Computed values

r2SCAN meta-GGA predicts that Cu2HgSiTe2S2 (Fmm2) has a V/N of 24 Å3/atom.
MACE-MPA-0+D3(BJ) (machine-learned potential) predicts that pyrochlore Pb2Ta2O7 (Fd-3m) has a V/N of 14 Å3/atom.
PET-OMat-S (machine-learned potential) gives AlIn3Sr4 (Pm) a V/N of 36 Å3/atom.
TM predicts that CsAuS (Cmcm) has a V/N of 32 Å3/atom.
In the lab, Ag2GeS3 (Cmc21) shows a volume of 22.06 Å³/atom (diffraction). PET-OMat-S (machine-learned potential) predicts that Ag2GeS3 (Imm2) has a V/N of 23 Å3/atom.
DFT (PBEsol) gives Cr2Nb2TiV2 (C2/m) a V/N of 14 Å3/atom.
r2SCAN meta-GGA predicts that As3In5NSb (R3m) has a V/N of 27 Å3/atom.
DFT (PBEsol) gives B2S6SnSr (P-1) a V/N of 22 Å3/atom.
PET-OMAD-S (machine-learned potential) gives MgY2Ga2 (P4/mbm) a V/N of 23 Å3/atom.
r2SCAN meta-GGA gives Rh2InSn (I4/mmm) a V/N of 17 Å3/atom.
PET-OMat-S+D3(BJ) (machine-learned potential) gives AlGaInP3 (Cc) a V/N of 22 Å3/atom.
PET-MAD-S 1.6 (machine-learned potential) predicts that Ag6MgPd2 (C2/m) has a V/N of 17 Å3/atom.
MEAM (force field) gives Co3Cr (Pm-3m) a V/N of 11 Å3/atom.
DFT (PBEsol) predicts that In2PTi2 (R-3m) has a V/N of 19 Å3/atom.
DFT (PBEsol) predicts that Al2Pt4Ru (I4mm) has a V/N of 15 Å3/atom.
DFT (PBEsol) gives CaNO2Ta (I4/mcm) a V/N of 12 Å3/atom.
HSE06 hybrid DFT gives AsO8SbSrZr (Cm) a V/N of 16 Å3/atom.
r2SCAN meta-GGA predicts that GaPt8 (I4/mmm) has a V/N of 15 Å3/atom.
LAK predicts that Mg4OSe3 (Pm-3m) has a V/N of 18 Å3/atom.
DFT (PBEsol) gives In2Ga2BAs5 (Cm) a V/N of 23 Å3/atom.
DFT (PBEsol) gives SnGePbSi5 (Cm) a V/N of 24 Å3/atom.
r2SCAN meta-GGA gives AsHfSbZr (P-6m2) a V/N of 22 Å3/atom.
DFT (PBEsol) gives Bi2NiRuTi2 (I-42d) a V/N of 19 Å3/atom.
r2SCAN+rVV10 gives S6Se2Sn3Ta (Pm) a V/N of 24 Å3/atom.
MACE-MPA-0 (machine-learned potential) predicts that K4In3GaS8 (P1) has a V/N of 29 Å3/atom.
optPBE-vdW gives Li2IrBr2Cl4 (P-1) a V/N of 23 Å3/atom.
r2SCAN meta-GGA predicts that MgTe2Zn (I-42d) has a V/N of 31 Å3/atom.
rVV10 gives Br12GePb4Sn (C2/m) a V/N of 34 Å3/atom.
SevenNet-0 (machine-learned potential) gives TiTa2Mo6 (P-31m) a V/N of 16 Å3/atom.
PET-OMat-S (machine-learned potential) gives Cl2FHKV (Pmmm) a V/N of 20 Å3/atom.
rVV10 gives HfNbS2Te2 (Cm) a V/N of 26 Å3/atom.
In the lab, F5KNaNbO (Pna21) shows a volume of 15.75 Å³/atom (153 K, diffraction). DFT (PBEsol) predicts that F5KNaNbO (P4/nmm) has a V/N of 17 Å3/atom.